hexagonal Fe₃Sn, -1% uniaxial strain along [1-100] by HSE06 → average DOS within approximately ±0.2 eV of the Fermi level 0.310 states/eV per atom, spin polarization P close to the Fermi level -22.37 %, largest atomic spin magnetic moment 3.066 Bohr magnetons, strain energy per atom -0.406 meV per atom, applied uniaxial stress (σ > 0 for tension) -0.067 GPa; vs measured: unstrained Fe3Sn (P63/mmc): ordered moment 2.2 μB (for Fe, saturation magnetisation)
cubic Zr₃Cd [Pm3̄m] by MS2 → average DOS within approximately ±0.2 eV of the Fermi level 0.928 states/eV per atom, average electron speed at the Fermi level 2.754 10⁵ m/s
Sc3Rh2In3 [P-62m] by rVV10 → average DOS within approximately ±0.2 eV of the Fermi level 0.668 states/eV per atom
tetragonal V₃Mo₅ [P4/mmm], -1.5% biaxial strain in the (001) plane by HSE06 → average DOS within approximately ±0.2 eV of the Fermi level 0.435 states/eV per atom, strain energy per atom 11.23 meV per atom, mean in-plane stress (negative in compression) -8.575 GPa
rhombohedral PtFe₃ [R3̄m] by HSE12s → average DOS within approximately ±0.2 eV of the Fermi level 0.405 states/eV per atom, spin polarization P close to the Fermi level -43.63 %, largest atomic spin magnetic moment 3.561 Bohr magnetons; vs measured: PtFe3 (Pm-3m): ordered moment 2.7 μB (for Fe)
orthorhombic TiTa₂C₂ [Immm] by HSEsol → average DOS within approximately ±0.2 eV of the Fermi level 0.322 states/eV per atom, isotropic shear modulus μ (Hill approximation) 135.5 GPa, aggregate Young's modulus Y (VRH) 344.2 GPa, Voigt-Reuss-Hill Poisson ratio ν_VRH 0.270, longitudinal sound velocity v_l (polycrystalline) 6.081 km s⁻¹, transverse wave speed c_T in a polycrystalline solid 3.415 km s⁻¹
cubic FeZn [Pm3̄m] by LDA → average DOS within approximately ±0.2 eV of the Fermi level 0.902 states/eV per atom, average electron speed at the Fermi level 2.828 10⁵ m/s, spin polarization P close to the Fermi level -76.25 %, largest atomic spin magnetic moment 1.726 Bohr magnetons
tetragonal NbRuNiAl [I4̄m2], at 2 GPa by HSE06 → average DOS within approximately ±0.2 eV of the Fermi level 0.108 states/eV per atom
rutile ruthenium(IV) oxide, +0.5% uniaxial strain along [100] by HSE06 → average DOS within approximately ±0.2 eV of the Fermi level 0.183 states/eV per atom, strain energy per atom 0.110 meV per atom, applied uniaxial stress (σ > 0 for tension) 0.700 GPa
CaCuO2 [P4/mmm], -0.8% biaxial strain in the (110) plane by MS2 → average DOS within approximately ±0.2 eV of the Fermi level 0.172 states/eV per atom, average electron speed at the Fermi level 6.866 10⁵ m/s, strain energy per atom 1.284 meV per atom, mean in-plane stress (negative in compression) -2.381 GPa
Mg6ZnGa [Pm-3] by GGA-PBEsol → average DOS within approximately ±0.2 eV of the Fermi level 0.312 states/eV per atom
triclinic CuZnI₃Br [P1] by HSE06+D3(BJ) → average DOS within approximately ±0.2 eV of the Fermi level 0.402 states/eV per atom